Within GLLB-SC, ordered In0.5Al0.5P0.5As0.5 (space group P3m1) (external pressure of 3 GPa) is found to have a calculated bandgap of 2.4 eV.
Sr4SnP (space group P4/mmm) was studied in HSE06, where its calculated bandgap equals 0.0 eV.
Within HSE06, ordered In1.5Ga1.5NPAs (space group P1) is found to have a calculated bandgap of 0.0 eV.
In6LuScO2 (space group Fm-3m) (keeping the Y6LuScO2 lattice) was studied in HSEsol, where its calculated bandgap equals 0.0 eV.
ScCuAu3Sn (space group R3m) was studied in PBEsol, where its calculated bandgap equals 0.0 eV.
Within r2SCAN, RbMgH2F (space group P4/mmm) ([110] axis strained uniaxially by +1.5%) is found to have a calculated bandgap of 3.3 eV.
Within SG4, ordered Ba0.25Sr0.75ClBr (space group I4mm) is found to have a calculated bandgap of 4.3 eV.
Within HSE06, Mn3MoS8 (space group R-3m) is found to have a calculated bandgap of 0.0 eV.
Within HISS, RbLiMg3O4 (space group Cm) is found to have a calculated bandgap of 6.2 eV.
YScAlN3 (space group P3m1) (+1.6% uniaxial strain along [1-100]) was studied in HSE06, where its calculated bandgap equals 1.4 eV.
CoIr7 (space group Fm-3m) was studied in HISS, where its calculated bandgap equals 0.0 eV.
Within HSE06, Ba5SrZrO8 (space group Immm) is found to have a calculated bandgap of 4.0 eV.
Within LDA, YBr3 (space group R-3) is found to have a calculated bandgap of 3.7 eV.
As measured, unstrained Nb3Si (A15, Pm-3n) has a band gap of 0 eV (a metal, no gap). Within rev-vdW-DF2, A15 Nb3Si (space group Pm-3n) (biaxial ε_∥ = +1%, (001) plane) is found to have a calculated bandgap of 0.0 eV.
When unstrained ScS (Fm-3m) is measured, the band gap is 0 eV (a metal, no gap). rock-salt ScS (space group Fm-3m) (+1.2% uniaxial strain along [110]) was studied in HSE06, where its calculated bandgap equals 0.0 eV.
Within PBEsol, Ba4Zn5Bi (space group C2/m) is found to have a calculated bandgap of 0.0 eV.
Within HSE06, MgCu2SiTe4 (space group I-42m) is found to have a calculated bandgap of 1.5 eV.
Within HSE06, CaLi2In (space group Fm-3m) (keeping the CaAu2In lattice) is found to have a calculated bandgap of 0.0 eV.
In3BP3As (space group Amm2) was studied in r2SCAN, where its calculated bandgap equals 0.3 eV.
Within HLE17, ordered CdSe0.5Te0.5 (space group Pmc21) is found to have a calculated bandgap of 1.4 eV.
Within HSE06, ordered In0.2Ga0.4Al0.4P (space group Cm) is found to have a calculated bandgap of 2.2 eV.
Cu2TeBr6 (space group R-3) (+2.4% uniaxial strain along [1-100]) was studied in LDA, where its calculated bandgap equals 1.4 eV.
Within HSE06, ordered K0.5Li0.5TlO (space group Cm) is found to have a calculated bandgap of 2.1 eV.
Experimentally, Si0.5Ge0.5 (alloy, amorphous) has an optical gap of 1.45 eV (film, hydrogenated a-Si,Ge:H, about 50 at.% Ge, glow discharge, Tauc plot). Within LC-ωPBE, zinc-blende Si0.5Ge0.5 (biaxial ε_∥ = +3.6%, (111) plane) is found to have a calculated bandgap of 5.1 eV.